Simulation summary

## B19 MoRh in Pmma
PET-OMAD-S (machine-learned potential) results
cell volume per atom: 14.2 Å^3/atom

## Pb2ZnSnS4 in Pmm2
BEEF-vdW results
formation enthalpy: -0.53 eV per atom

## AgRb2Br3Cl in #38
DFT (PBEsol) results
B0: 11 GPa

## AlGa3N2As2 in #160, on the lattice of Ga3AlN2P2
DFT (PBEsol) results
remark: without LO-TO splitting
highest phonon wavenumber at q = 0 (without LO–TO splitting): 711 1/cm

## SnZn4SiO8 in #82
AM05 results
formation enthalpy: -1.65 eV per atom

## TaPtGa in F-43m
DFT (r2SCAN) results
cell volume per atom: 18.2 Å^3/atom

## GeMoCSn in #115
DFT (PBEsol) results
remark: without LO-TO splitting
highest phonon wavenumber at q = 0 (without LO–TO splitting): 612 1/cm

## IrLiSe2 in #166, -3% biaxial strain in the (11-20) plane
hybrid DFT (HSE06) results
calculated energy band gap: 1.45 eV

## orthorhombic SiS2 in #72, -1.5% uniaxial strain along [100]
r²SCAN+D3(BJ) results
cell volume per atom: 24.2 Å^3/atom
measured: unstrained SiS2 (Ibam): volume 24.96 Å³/atom (diffraction)

## SnInCu2Pd2 in #107
DFT (r2SCAN) results
lattice parameter a: 3.795 Å
unit cell dimension c: 13.83 Å
mass density: 9.559 g/cc
average nearest-neighbour interatomic distance: 2.649 Å
distance from palladium to the closest atom in its first coordination shell: 2.604 Å
d_max from Pd to its first coordination shell: 2.838 Å

## YTiRu2 in P4/mmm
vdW-DF-cx results
calculated energy band gap: 0.00 eV

## AgRh2Y3 in #123, on the lattice of Sc3Rh2Ag
DFT (r2SCAN) results
(ρλ)_c: 16.28 10⁻¹⁶ Ω m²

## CaN6 in #70
B3LYP+SOC results
cell volume per atom: 13.8 Å^3/atom

## ordered Mg0.25Cd0.75S in #156
GW (G₀W₀@r²SCAN) results
calculated Eg^dir: 2.735 eV

## Ga2CuAgSe4 in #82, at 4 GPa
hybrid DFT (HSE06) results
cell volume per atom: 22.3 Å^3/atom

## Ba4TeO3 in Pm-3m
DFT (PBEsol) results
cell volume per atom: 27.8 Å^3/atom